Computed values

SevenNet-l3i5 (machine-learned potential) run on Cs2NbPAs (Immm, #71) (remark: doubtful: it relaxed to a cell whose proportions differ from the given one's by over 8%) finished: formation energy = -0.17 eV atom⁻¹
PET-MAD-S 1.6 (machine-learned potential) run on TaZn2 (Fd-3m), on the lattice of MgZn2 finished: lowest optical-branch frequency at the BZ center (negative for an imaginary mode) = 88.04 cm-1
DFT-LDA run on SnHfS4 (P-3m1, #164) finished: electron effective mass m* = 0.42 m₀
PBE+U run on Co3TeF12 (I4/mmm, #139) finished: formation energy = -2.24 eV atom⁻¹
r2SCAN meta-GGA run on ordered Hf0.75Ti0.25O2 (Amm2, #38) finished: calculated smallest direct gap = 3.317 eV
PBE+U run on K2AgMnF6 (Fm-3m) finished: net magnetic moment μ = 0.40 Bohr magnetons per atom
SCAN run on PtCu (P-6m2) finished: density of states N(E) averaged over approximately EF ± 0.2 eV = 0.374 states/eV per atom, average vF = 8.052 10⁵ m/s
DFT (PBEsol) run on TaSiC2 (P3m1), at 6 GPa finished: change in cell volume = -2.664 %
HSE06 hybrid DFT run on wurtzite aluminium nitride (P63mc, #186) finished: calculated bandgap energy = 5.54 eV [measured: band gap = 6.2 eV (wurtzite, 298 K)]
r2SCAN meta-GGA run on Li3AgMn2F12 (P-3, #147) finished: calculated lowest unoccupied minus highest occupied band energy on the Brillouin-zone sampling grid (can exceed the band gap, 0 if smaller than 0.1 eV) = 1.38 eV
WC run on YGaN2 (R-3m, #166) finished: hole effective mass (harmonic mean over directions) = 0.671 m₀
DFT (PBE) run on ordered Hf0.5Zr0.5GeO4 (Amm2, #38), keeping the HfZrTi2O8 lattice finished: calculated smallest direct gap = 0.863 eV
PBE+U run on SrMn2Ta2O9 (Cmc21) finished: atomic volume = 13.3 Å³ per atom
DFT (PBEsol) run on Rb4GaVF12 (P-3m1, #164), +3% axial strain in the [0001] direction finished: lowest optical-branch frequency at the BZ center (negative for an imaginary mode) = 27.77 cm-1, mean electronic dielectric constant ε∞ = 2.217
HSE06 hybrid DFT run on ZrSSe, two-dimensional crystal finished: calculated bandgap energy = 1.46 eV
SevenNet-0 (machine-learned potential) run on ilmenite TiFeO3 (R-3), +2% uniaxial strain along [0001] finished: atomic volume = 11.0 Å³ per atom [measured: unstrained TiFeO3 (R-3): volume = 10.53 Å³/atom (diffraction)]
MACE-MPA-0 (machine-learned potential) run on Mg4As2Te (P4/mmm, #123) (remark: without LO-TO splitting) finished: highest optical phonon frequency at Γ = 298 cm-1
PET-OMat-S+D3(BJ) (machine-learned potential) run on Cs3Cl2Br (Immm) finished: lowest optical-branch frequency at the BZ center (negative for an imaginary mode) = 39.60 cm-1
SevenNet-l3i5 (machine-learned potential) run on Y2GeSiO7 (Cm, #8), -1% biaxial strain parallel to (010) finished: E(ε) − E(0) = 1.763 meV atom⁻¹, average in-plane stress (σxx + σyy)/2 (tensile > 0) = -2.012 GPa
DFT (PBE) run on ordered Ga0.2Al0.8Sb (Cm, #8), +2.4% biaxial strain parallel to (100) finished: electron effective mass m* = 0.05 m₀
DFT (PBE) run on ordered W0.5Mo0.5O3 (P4/mmm, #123) finished: atomic volume = 13.9 Å³ per atom
DFT (PBEsol) run on In2AsBi (P-4m2, #115) finished: density of states N(E) averaged over approximately EF ± 0.2 eV = 0.423 states/eV per atom, average vF = 9.758 10⁵ m/s
DFT (PBEsol) run on Ga3PAsBi (Imm2, #44) finished: atomic volume = 24.4 Å³ per atom
PBE+rVV10L run on ordered YTa0.5Nb0.5O4 (C2, #5) finished: electron effective mass m* = 3.25 m₀
r2SCAN meta-GGA run on ordered Hf0.5Zr0.5Si0.5Ge0.5O4 (I-4m2, #119), +1.2% biaxial strain parallel to (001) finished: hole effective mass (harmonic mean over directions) = 2.540 m₀
RPBE run on La2CdPb (Amm2, #38) (remark: doubtful: the average over energy may be far from the value at the Fermi level itself, and can even change the other way) finished: density of states N(E) averaged over approximately EF ± 0.2 eV = 1.408 states/eV per atom
r2SCAN meta-GGA run on Ta3Ge4Si2 (C222, #21), +2% axial strain in the [001] direction finished: density of states N(E) averaged over approximately EF ± 0.2 eV = 0.375 states/eV per atom, uniaxial stress (tension positive) = 7.800 GPa
LDA (VWN) run on Li2SnF6 (P-31m) finished: calculated bandgap energy = 4.82 eV
DFT (PBEsol) run on ScAl2N3 (P63mc, #186) finished: calculated bandgap energy = 3.18 eV
GFN1-xTB (tight binding) run on Ge (germanium) (P43212, #96), -1.2% axial strain in the [110] direction (remark: without LO-TO splitting) finished: highest optical phonon frequency at Γ = 218 cm-1 [measured: unstrained Ge (diamond, Fd-3m): highest zone-centre phonon = 300.6 cm⁻¹ (Raman)]
PBE+D3(BJ) run on alpha-tin(II) oxide, +0.8% biaxial strain parallel to (001) (remark: doubtful: the gap is so narrow that the bands may be crossed or inverted) finished: calculated bandgap energy = 0.10 eV [measured: unstrained SnO (P4/nmm): band gap = 0.7 eV]
DFT (PBEsol) run on Ni3Mn (Pm-3m, #221), keeping the Be3Mn lattice finished: lowest optical-branch frequency at the BZ center (negative for an imaginary mode) = 322.5 cm-1